DFT results

compound & symmetry & system & experiment & functional & result \\
\hline
orthorhombic Zn$_{23}$In$_2$O$_{26}$ & No. 38 & - & - & r²SCAN & density 5.97 g/cm³; energy above competing phases 88 meV/atom; cohesive energy 3.78 eV/atom \\
triclinic Cu$_2$Ga$_2$Al$_4$TeS$_9$ & No. 1 & - & - & r²SCAN & volume 21.1 Å³ per atom \\
NbCoRu & P63/mmc & (11-20) surface & - & RPA, on RPBE's structures & adsorption energy of H in the RPA -0.79 eV \\
Ra2ZnTeO6 & Fm-3m & - & - & r²SCAN & energy above competing phases 38 meV/atom \\
tetragonal BeAl$_2$GeN$_4$(1 1 0) surface & No. 121 & - & - & r²SCAN & surface energy 2.41 J/m² \\
monoclinic Ba$_3$Zr$_2$S$_7$ & No. 11 & - & Ba3Zr2S7 (P42/mnm): Young's modulus = 69 GPa (nanoindentation of a single crystal) & r2SCAN+rVV10 & shear modulus 27 GPa; Young's modulus 69 GPa \\
triclinic ZnIn$_{10}$Al$_8$SiP$_{20}$ & No. 1 & - & - & r2SCAN+rVV10 & density 3.82 g/cm³; energy above competing phases 10 meV/atom; cohesive energy 3.85 eV/atom \\
orthorhombic LaI$_2$Cl & No. 63 & - & - & r2SCAN+rVV10 & density 4.14 g/cm³; energy above competing phases 38 meV/atom; cohesive energy 4.22 eV/atom \\
monoclinic Sr$_2$HfTiO$_6$ & No. 7 & - & - & HSE06 & net magnetic moment 0.00 μB per atom \\
triclinic K$_{16}$Cd$_8$Te$_{15}$ & No. 1 & - & - & r²SCAN & electronic permittivity by r2SCAN 4.73 \\
orthorhombic BeAu$_2$O$_3$(OH)F & No. 63 & - & - & r2SCAN+rVV10 & net magnetic moment 0.00 μB per atom \\
triclinic Ca$_8$La$_8$CuFe$_8$Ta$_7$O$_{48}$ & No. 1 & - & - & r2SCAN+U & volume 12.4 Å³ per atom \\